| Crystal | Space group | Case | experiment | Functional | Remark | Result |
|---|---|---|---|---|---|---|
| NaInZrF₆ | P312 | - | - | DFT-PBEsol | - | ΔE_f -3.06 eV/atom |
| Ti₆O | P-31m | (11-20) biaxial strain, ε = +2% | unstrained Ti6O (P-31m): volume = 15.43 Å³/atom (diffraction) | DFT-PBEsol | - | average volume per atom 15.1 A^3/atom |
| Sr₂Mn₂OS₂F₂ | I4/mmm | - | - | HISS | - | calculated minimum direct energy gap 4.141 eV; largest atomic spin magnetic moment 4.271 Bohr magnetons |
| LiPtIn₂ | Fm-3m | - | - | MS2 | - | average volume per atom 17.1 A^3/atom |
| Ti₂Se₃ | R-3c | (0001) biaxial strain, ε = +1% | - | BLYP | - | calculated VBM–CBM gap 0.00 eV |
| SrCa3Ag6In2 | R3m | - | - | DFT-PBEsol | - | ΔE_f -0.33 eV/atom |
| HfTiGa₂ | P4/mmm | - | - | HISS | - | calculated VBM–CBM gap 0.00 eV |
| Rh4GaAlSn2 | Pmmm | on the lattice of Co4GaAlSn2 | - | MACE-MPA-0 (machine-learned potential) | - | lowest Γ-point phonon frequency excluding acoustic modes (imaginary reported as negative) 86.16 cm⁻¹ |
| CsKNa₂Te₂ | P4mm | - | - | DFT-PBEsol | - | lowest Γ-point phonon frequency excluding acoustic modes (imaginary reported as negative) 50.18 cm⁻¹; one-third of the trace of the high-frequency dielectric tensor 4.438; orientation-averaged phonon thermal conductivity at 300 K 0.663 W/(m K); phonon thermal conductivity κ_ph in the plane normal to c at 300 K 0.782 W/(m K); c-axis component of the lattice thermal conductivity tensor at 300 K 0.427 W/(m K); mean κ_lat of the monoisotopic crystal at T = 300 K 0.664 W/(m K) |
| Ti₂NbAl₅ | I4/mmm | - | - | PET-OMAD-S (machine-learned potential) | without LO-TO splitting | ω_max(Γ) 331 cm⁻¹ |
| RuRh₄Ti₅ | P4/mmm | - | - | DFT (r2SCAN) | - | average volume per atom 14.7 A^3/atom |
| BaLa₂ZrO₆ | R3 | - | - | DD-RSH-CAM | - | calculated VBM–CBM gap 6.69 eV |
| Ag₂CdO₄ | I4₁/a | - | - | HISS | - | calculated VBM–CBM gap 2.77 eV |
| Ti3Sn | Pm-3m | +1% uniaxial strain along [111] | - | hybrid DFT (HSE06) | - | average volume per atom 17.9 A^3/atom |
| HgZnSSe | R3m | (0001) biaxial strain, ε = -1% | - | hybrid DFT (HSE06) | - | calculated VBM–CBM gap 0.63 eV |
| SnGe4Pb | Imm2 | at 3 GPa | - | DFT-PBEsol | without LO-TO splitting | ω_max(Γ) 269 cm⁻¹ |
| MgTiIrIn | F-43m | - | - | DFT-PBEsol | - | bulk modulus K 148 GPa |
| Cs3TeO4H | P-43m | - | - | MACE-MPA-0 (machine-learned potential) | - | bulk modulus K 18 GPa |
| Cu₃AuSb₈ | C2/m | - | - | DFT-PBEsol | - | average volume per atom 23.3 A^3/atom |
| HfSn₄S₆Se₄ | P3m1 | (0001) biaxial strain, ε = -1.5% | - | rVV10 | without LO-TO splitting | ω_max(Γ) 332 cm⁻¹ |
| hexagonal Gd2O3 | P-3m1 | - | - | mBEEF | - | net spin moment 2.80 μB per atom |
| Sn₃SiGe₄ | Cm | +3% strain applied along the [001] axis | - | DFT (r2SCAN) | - | distance from Ge to its farthest first-shell neighbor 2.660 angstrom; mean transverse normal strain -0.645 % |
| InAl₂GaAs₂Sb₂ | Pm | - | - | HISS+SOC | - | average volume per atom 26.8 A^3/atom |
| Cu3Au-type VPt₃ | - | -3% strain applied along the [001] axis | - | DFT (r2SCAN) | - | volumetric mass density 17.99 g/cm3; average nearest-neighbour interatomic distance 2.731 angstrom; shortest V–neighbor distance in the first coordination shell 2.731 angstrom; distance from V to its farthest first-shell neighbor 2.787 angstrom; mean transverse normal strain 1.109 % |
| cotunnite HfO₂ | - | (001) in-plane biaxial strain of +2.4%, no out-of-plane cell relaxation | unstrained HfO2 (phase not stated): static permittivity = 24 | DFT (r2SCAN) | - | static dielectric constant κ 36.9 |
| LiAgGa2S4 | I-4 | - | - | DFT-PBEsol | - | calculated minimum direct energy gap 1.970 eV |
| B19 WIr | - | - | - | DFT (r2SCAN) | - | total EPC strength λ 0.501; mean free path of electrons at 300 K 7.692 nm |
| AuAgCu | I4mm | - | - | DFT-PBEsol | - | ΔE_f -0.01 eV/atom |
| Sc₂InAl₃Sb₆ | Pm | - | - | DFT (r2SCAN) | - | density of electronic states g(E) within roughly 0.4 eV on either side of the Fermi level 0.356 states/eV per atom |
| Cs2K2H3Br | Pmmm | - | - | DFT (LDA) | - | bulk modulus K 15 GPa |
| B₂AlInPAs₃ | Cm | - | - | DFT (r2SCAN) | - | average volume per atom 18.8 A^3/atom |
| Sc₂NS | R3m | - | - | PET-OMat-S (machine-learned potential) | - | ΔE_f -1.86 eV/atom |